When Pd2 Pt1 Se4 (#74) is calculated with DFT (r2SCAN), the mean atomic volume is 21.0 Å3/atom.
We ran DFT (r2SCAN) on SrBiRuO6 (P-31c) and found that its mean atomic volume is 14.9 Å3/atom.
We ran DFT (r2SCAN) on Ba2LaCu2VO8 (P4/mmm) and found that its mean atomic volume is 12.9 Å3/atom.
When Pt4 Sc1 Zn3 (#139) is calculated with DFT (r2SCAN), the mean atomic volume is 14.9 Å3/atom.
We ran r²SCAN+rVV10 on C₂₂H₄₂Cl₄N₄Pd (#12) and found that its mean atomic volume is 9.2 Å3/atom.
When Al2GeO5 (Cmcm) is calculated with DFT (r2SCAN), the mean atomic volume is 9.8 Å3/atom.
We ran r²SCAN+rVV10 on TlMgScTe3 (P21/m) and found that its mean atomic volume is 32.1 Å3/atom.
We ran DFT (r2SCAN) on Ag2 F8 Sr1 (#82) and found that its mean atomic volume is 14.3 Å3/atom.
When C₈H₁₆CoO₁₂ (#2) is calculated with r²SCAN+U+rVV10, the mean atomic volume is 8.8 Å3/atom.
We ran DFT (r2SCAN) on Na4Pt3O8 (R-3m) and found that its mean atomic volume is 12.6 Å3/atom.
When Cl4 Li6 O1 (#167) is calculated with DFT (r2SCAN), the mean atomic volume is 15.1 Å3/atom.
We ran DFT (r2SCAN) on C6 Co1 Cs2 Li1 N6 (#225) and found that its mean atomic volume is 17.9 Å3/atom.
When thulium orthoferrite (#62) is calculated with r²SCAN+U, the mean atomic volume is 11.0 Å3/atom. Experiment gives it a volume of 11.10 Å³/atom (diffraction).
We ran r²SCAN+rVV10 on Cl1 P1 Se2 Sr4 (#139) and found that its mean atomic volume is 29.8 Å3/atom.
We ran DFT (r2SCAN) on Mn22SiC6 (Fm-3m) and found that its mean atomic volume is 10.5 Å3/atom.
When Ac1 Br6 Cs1 Tl2 (#146) is calculated with r²SCAN+rVV10, the mean atomic volume is 42.3 Å3/atom.
When Cl7 Mn1 Rb3 (#127) is calculated with r²SCAN+U+rVV10, the mean atomic volume is 28.2 Å3/atom.
We ran DFT (r2SCAN) on Au1 Ni2 Pt6 (#12) and found that its mean atomic volume is 14.8 Å3/atom.
We ran DFT (r2SCAN) on Ca1 Ga1 Zn11 (#12) and found that its mean atomic volume is 15.5 Å3/atom.
When Al4 Ga2 Hf3 (#12) is calculated with DFT (r2SCAN), the mean atomic volume is 17.6 Å3/atom.
We ran DFT (r2SCAN) on Ge2 Ir1 Pt1 Y1 (#129) and found that its mean atomic volume is 18.0 Å3/atom.
When Ir4 Y1 Zr1 (#216) is calculated with DFT (r2SCAN), the mean atomic volume is 17.3 Å3/atom.
We ran DFT (r2SCAN) on Ba6 Ga5 O1 (#167) and found that its mean atomic volume is 31.1 Å3/atom.
When FrNp2F8 (C2/m) is calculated with r²SCAN+U, the mean atomic volume is 17.0 Å3/atom.